DFT results

Q: What does DFT (r2SCAN) give for PtPdZnGa in P4mm, No. 99?
A: The volume per atom is 14.3 Å3/atom.

Q: What does HSE06+D3 give for Si₁₀H₁₆O₅ in P1, No. 1 (at 2 GPa)?
A: The volume per atom is 12.2 Å3/atom.

Task: estimate the PET-MAD-S 1.6+D3(BJ) (machine-learned potential) result for Fr4AgBr3 in Cmmm (remark: doubtful: it relaxed to a cell whose proportions differ from the given one's by over 8%).
Answer: volume per atom 48.3 Å3/atom

Task: estimate the DFT-PBEsol result for FePt₄Pd₃ in I4/mmm, No. 139.
Answer: volume per atom 14.5 Å3/atom

When Ag2SiO3 (P212121) is measured, the volume is 13.35 Å³/atom (diffraction).
Task: estimate the DFT-PBEsol result for Ag₂SiO₃ in P2₁2₁2₁, No. 19.
Answer: volume per atom 13.2 Å3/atom

Task: estimate the DFT-PBEsol result for ordered MgMo₀.₇₅W₀.₂₅N₂ in Imm2, No. 44 (-3% biaxial strain in the (001) plane).
Answer: volume per atom 9.1 Å3/atom

Experimentally, unstrained YVO4 (I41/amd) has a volume of 13.28 Å³/atom (diffraction).
Q: What does SevenNet-0 (machine-learned potential) give for scheelite-type YVO₄ (-4.5% uniaxial strain along [001])?
A: The volume per atom is 12.0 Å3/atom.

As measured, Ti5Te4 (I4/m) has a volume of 21.65 Å³/atom (diffraction).
Task: estimate the DFT (r2SCAN) result for Ti5Te4 in I4/m (remark: doubtful: it relaxed to a cell whose proportions differ from the given one's by over 8%).
Answer: volume per atom 26.7 Å3/atom

Q: What does MACE-MPA-0 (machine-learned potential) give for PtCu₅In₄ in P3m1, No. 156?
A: The volume per atom is 18.1 Å3/atom.

In the lab, unstrained MoO3 (Pnma) shows a volume of 12.68 Å³/atom (diffraction).
Q: What does rev-vdW-DF2 give for alpha-MoO₃ in Pnma, No. 62 (+1.6% biaxial strain in the (100) plane)?
A: The volume per atom is 12.9 Å3/atom.

Task: estimate the MACE-MPA-0 (machine-learned potential) result for Cu₂CdO₄ in I4₁/a, No. 88 (+1.5% biaxial strain in the (001) plane).
Answer: volume per atom 11.5 Å3/atom

Q: What does rev-vdW-DF2 give for ordered Hf₀.₈Zr₀.₂S₁.₂Se₀.₈ in P3m1, No. 156 (at 0.5 GPa)?
A: The volume per atom is 22.8 Å3/atom.

Q: What does rSCAN give for SnP₂ in Pa3̄, No. 205?
A: The volume per atom is 21.1 Å3/atom.

Q: What does PET-OMAD-S (machine-learned potential) give for GeBi₂Se₂Te₂ in R3̄m, No. 166 (remark: doubtful: it relaxed to a cell whose proportions differ from the given one's by over 8%)?
A: The volume per atom is 27.4 Å3/atom.

Q: What does DFT-PBEsol give for LuCu5 in P6/mmm?
A: The volume per atom is 14.0 Å3/atom.

Q: What does optPBE-vdW give for SrCrO₂ in P4/mmm, No. 123 (-1% biaxial strain in the (100) plane)?
A: The volume per atom is 13.6 Å3/atom.